C6H7Br2N (P21/c): calculated and measured properties

Volume. Calculations give 11.92 Å³/atom with r2SCAN+rVV10. In the lab it is 12.32 Å³/atom (133 K, diffraction).